Computed values

[DFT (r2SCAN)] AlO4V2 (space group Imma): cell parameter a = 5.763 Å, unit-cell parameter b = 5.774 Å, cell parameter along the c axis = 8.647 Å, density = 4.452 g/cm³, mean nearest-neighbour (NN) spacing = 1.940 Å
[DFT (PBEsol)] HfTi3Nb2N6 (space group P3m1): cell parameter a = 3.044 Å, cell parameter along the c axis = 15.06 Å, density = 8.136 g/cm³, mean nearest-neighbour (NN) spacing = 2.148 Å, distance from hafnium to the closest atom in its first coordination shell = 2.191 Å, distance from Hf to its farthest first-shell neighbor = 2.204 Å
[DFT (PBEsol)] Al2N4ScY (space group Pmm2), -4.5% [100] uniaxial strain: cell volume per atom = 10.4 Å³/atom
[hybrid DFT (HSE06)] BrClF2Pb2 (space group P4mm), under uniaxial strain of +3% in the [100] direction, other dimensions fixed: computed Eg^dir = 4.041 eV
[DFT (PBE)] Fe4Ge7Mn2Ti2 (space group I4/mmm): maximum local spin moment = 3.240 μB
[DFT (r2SCAN)] Ge2P2Te, nanosheet: E_vac − EF = 5.08 eV
[PBE+D2] Co2OS (space group P-4m2), spins ferromagnetic: average DOS within approximately ±0.4 eV of the Fermi level = 1.059 states/eV per atom, spin polarization around the Fermi energy = -64.42 %, maximum local spin moment = 0.843 μB
[DFT (r2SCAN)] WSe3 (space group P6/mmm): average DOS within approximately ±0.4 eV of the Fermi level = 0.679 states/eV per atom
[DFT (PBE)] O3SnSr (space group P4/mbm), under biaxial strain of +0.8% in the (001) plane: cell volume per atom = 13.9 Å³/atom [lab value: unstrained O3SnSr (Pnma): volume 13.07 Å³/atom (diffraction)]
[SevenNet-l3i5 (machine-learned potential)] BiFe2O6Ti (space group R3): bulk modulus B0 = 131 GPa
[DFT (PBE)] ferroelectric LiNbO3, under 6 GPa pressure (remark: doubtful): me* = 1.08 m_e
[HSE06@PBE] InLaSeTe (space group R3m): computed Eg^dir = 1.868 eV
[PBE+D3(BJ)] α-SnO (space group P4/nmm), -1.2% biaxial strain in the (001) plane: computed Eg = 0.00 eV [lab value: unstrained SnO (P4/nmm): band gap 0.7 eV (indirect, optical absorption)]
[DFT (PBEsol)] W2Cr5N7 (space group P-6m2): average DOS within approximately ±0.4 eV of the Fermi level = 0.733 states/eV per atom
[DFT (PBEsol)] VNbS4, sheet, +1% biaxial strain in its plane: total magnetic moment per atom = 0.10 μ_B/atom
[DFT (PBE)] Bi2Sc2SeTe5, nanosheet (remark: doubtful): electron affinity χ = 3.50 eV
[GLLB-SC] BaO3Ti (space group I4/m), under biaxial strain of -2% in the (001) plane: computed Eg = 4.71 eV [lab value: unstrained BaO3Ti (P4mm): band gap 3.2 eV]
[MS2] rutile-type O2Zr (space group P4_2/mnm), biaxially strained by -2.25% in the (001) plane, cell otherwise fixed: computed Eg = 4.13 eV [lab value: unstrained O2Zr (phase not stated): band gap 5.8 eV]
[DFT (PBEsol)] L10 NiZn (space group P4/mmm), +3% biaxial strain in the (001) plane: average DOS within approximately ±0.2 eV of the Fermi level = 0.491 states/eV per atom, mean magnitude of the group velocity on the Fermi surface = 5.134 10⁵ m/s, energy relative to the unstrained structure = 3.756 meV/atom, average in-plane normal stress (+ tensile, − compressive) = 1.029 GPa
[r²SCAN+rVV10] GeSb2Se2Te2 (space group R-3m), under biaxial strain of -1.5% in the (0001) plane: computed Eg = 0.00 eV
[DFT (PBEsol)] Ga2NP (space group Cm): distance from phosphorus to the closest atom in its first coordination shell = 2.249 Å, distance from P to its farthest first-shell neighbor = 2.352 Å
[DFT (r2SCAN)] CaO6SrZr2 (space group I-42m): me* = 0.88 m_e
[DFT (PBE)] Al2GaN3 (space group P3m1): cell parameter a = 3.158 Å, cell parameter along the c axis = 15.29 Å, density = 4.167 g/cm³, mean nearest-neighbour (NN) spacing = 1.918 Å, distance from nitrogen to the closest atom in its first coordination shell = 1.910 Å, distance from N to its farthest first-shell neighbor = 1.989 Å
[MACE-MPA-0 (machine-learned potential)] GeSi3 (space group P3m1), -0.8% uniaxial strain along [0001]: minimum optical phonon frequency ω_min at the Γ point (imaginary modes negative) = 115.2 1/cm